Computed values

| formula | space group | case | method | result | experiment |
|---|---|---|---|---|---|
| rhombohedral ordered In0.75Ga0.25P | #160 | - | HSE06+D3(BJ)-ATM | calculated minimum direct energy gap 1.372 eV | In0.75Ga0.25P (P63mc): band gap = 1.6 eV (nanostructure, 10 K, photoluminescence assigned to band-to-band emission) |
| hexagonal beryllium (Be) | #194 | -0.8% biaxial strain in the (0001) plane | DFT-PBEsol | density of states within about 0.2 eV of the Fermi energy 0.066 states/eV per atom; total energy per atom referenced to zero strain 1.590 meV atom⁻¹; average in-plane stress (tensile positive) -2.924 GPa | - |
| rhombohedral lithium indium ditelluride (LiInTe2) | #160 | - | rev-vdW-DF2 | calculated E_gap 0.00 eV | LiInTe2 (tetragonal, I-42d): band gap = 1.5 eV (direct) |
| tetragonal NbFePb2O6 | #123 | -0.8% biaxial strain in the (001) plane | SCAN | calculated E_gap 0.00 eV | unstrained PbFe0.5Nb0.5O3 (perovskite, Cm): band gap = 2.55 eV (powder, UV-Vis spectroscopy) |
| orthorhombic ordered W0.5Mo0.5 | #65 | - | DFT-r2SCAN | density of states within about 0.2 eV of the Fermi energy 0.481 states/eV per atom; mean Fermi speed 8.142 10⁵ m/s | - |
| orthorhombic ordered Sb2S1.5Se1.5 | #26 | +3.6% uniaxial strain along [001] | PBE+D3(BJ) | lattice constant a 3.898 Å; b lattice parameter 11.03 Å; length of lattice vector c 11.74 Å; density 5.398 g/cm³; mean nearest-neighbor separation 2.623 Å; shortest S–neighbor distance in the first coordination shell 2.581 Å | - |
| hexagonal boron monoarsenide (BAs) | #194 | at 3 GPa | rev-vdW-DF2 | Hill shear modulus 46.85 GPa; modulus of elasticity (Hill average) 118.0 GPa; elastic stiffness c11 369.7 GPa; elastic stiffness c12 128.7 GPa; elastic stiffness c13 4.32 GPa; elastic stiffness c33 53.37 GPa | BAs (cubic, F-43m) at ambient pressure: Young's modulus = 388 GPa (single crystal); BAs (zinc blende, F-43m) at ambient pressure: shear modulus = 128 GPa (single crystal, from measured elastic constants) |
| orthorhombic Zr2Mg3O7 | #36 | - | SevenNet-0 (machine-learned potential) | volume per atom 11.7 Å³/atom | - |
| zinc-blende cadmium monosulfide | #216 | +0.75% uniaxial strain along [111] | DFT-PBE | lattice constant a 5.922 Å; density 4.620 g/cm³; mean nearest-neighbor separation 2.563 Å; shortest Cd–neighbor distance in the first coordination shell 2.563 Å; d_max from Cd to its first coordination shell 2.567 Å; average Poisson strain -0.218 % | unstrained CdS (cubic, F-43m): density = 4.82 g/cm³; unstrained CdS (β (cubic), F-43m): a = 5.818 Å |
| Hf3CN2 | P21/m | -2% biaxial strain in the (001) plane | DFT-PBEsol | density of states within about 0.4 eV of the Fermi energy 0.251 states/eV per atom; total energy per atom referenced to zero strain 16.12 meV atom⁻¹; average in-plane stress (tensile positive) -11.26 GPa | - |
| HfZr2TiO8 | I-42m | - | SevenNet-0+D3(BJ) (machine-learned potential) | volume per atom 11.0 Å³/atom | - |
| monoclinic ordered Sn0.5Ge0.5Si2N4 | #6 | - | GFN1-xTB (tight binding) | calculated minimum direct energy gap 1.858 eV | - |